K₂ScRuO₆ (Fm3̄m, #225) by LDA -> N(E) within ~0.2 eV of EF 0.333 states/eV per atom, Voigt–Reuss–Hill shear modulus 93.13 GPa, VRH-averaged elastic modulus E 234.5 GPa, second-order elastic constant C11 344.6 GPa, second-order elastic constant C12 70.75 GPa, second-order elastic constant C44 71.63 GPa
ordered MoZr₀.₅Ti₀.₅Si₂ (Pm, #6) by MS2 -> N(E) within ~0.2 eV of EF 0.673 states/eV per atom
Sc₂MnCuC (P4/mmm, #123) by PBEsol (remark: not the ground state) -> N(E) within ~0.2 eV of EF 0.957 states/eV per atom, spin polarisation near the Fermi level -48.72 %, maximum atom-resolved spin moment 1.468 μ_B, K_MCA (> 0 for an easy axis) -0.622 MJ/m³, orbital magnetic moment of the most magnetic element 0.025 μ_B, Voigt–Reuss–Hill shear modulus 69.17 GPa
L10 CoPt, (001)-plane biaxial strain: +4.5% by PBEsol -> N(E) within ~0.2 eV of EF 1.320 states/eV per atom, Fermi-surface average of vF 3.386 10⁵ m/s, spin polarisation near the Fermi level -72.26 %, maximum atom-resolved spin moment 1.900 μ_B, orbital magnetic moment of the most magnetic element 0.091 μ_B, energy relative to the unstrained structure 49.77 meV atom⁻¹; vs experiment: CoPt (P4/mmm): ordered moment = 1.7 μB (for Co, on a powder)
MnCo₂Al (Fm3̄m, #225), (110)-plane biaxial strain: +1.6% by v2-sregTM -> N(E) within ~0.2 eV of EF 0.515 states/eV per atom, Fermi-surface average of vF 1.669 10⁵ m/s, spin polarisation near the Fermi level 81.81 %, maximum atom-resolved spin moment 2.628 μ_B
MoAu₂ (Cmcm, #63) by r²SCAN -> N(E) within ~0.2 eV of EF 0.819 states/eV per atom
WRh2Al (P4/mmm), -2% biaxial strain in the (100) plane by LDA -> N(E) within ~0.2 eV of EF 0.285 states/eV per atom, Fermi-surface average of vF 6.423 10⁵ m/s, energy relative to the unstrained structure 19.88 meV atom⁻¹, mean in-plane stress σ∥ (positive = tensile) -12.02 GPa
Ti₃Co₂Ga₃ (P6̄2m, #189) by PBEsol -> N(E) within ~0.2 eV of EF 0.544 states/eV per atom
Pd5Cu3 (P4/mmm), +1.5% shear strain between [100] and [001] by r²SCAN+SOC -> N(E) within ~0.2 eV of EF 0.916 states/eV per atom
barium digermanide (P3̄m1, #164) by r²SCAN+D3(BJ) -> N(E) within ~0.2 eV of EF 0.105 states/eV per atom
YZnSn₂ (P4/nmm, #129), +2.4% uniaxial deformation along [100] by vdW-DF2 -> N(E) within ~0.2 eV of EF 0.420 states/eV per atom
Ru₆CoCu (Pm3̄, #200), using the Ru₆CoAg cell parameters by PBEsol -> N(E) within ~0.2 eV of EF 1.358 states/eV per atom, spin polarisation near the Fermi level 5.52 %, maximum atom-resolved spin moment 1.343 μ_B
2H-vanadium ditelluride by PBEsol+SOC -> N(E) within ~0.2 eV of EF 0.420 states/eV per atom, maximum atom-resolved spin moment 0.923 μ_B, highest atom-resolved orbital moment mL in absolute value 0.002 μ_B
CoPdSi (P6₃/mmc, #194) by r²SCAN -> N(E) within ~0.2 eV of EF 0.594 states/eV per atom
Ba₂IrCuO₆ (Fm3̄m, #225) by LDA -> N(E) within ~0.2 eV of EF 1.165 states/eV per atom
Sr₂PdAg (Fm3̄m, #225) by PBEsol -> N(E) within ~0.2 eV of EF 0.501 states/eV per atom, Fermi-surface average of vF 6.339 10⁵ m/s, relative energy vs. the P21/m polymorph 63.42 meV atom⁻¹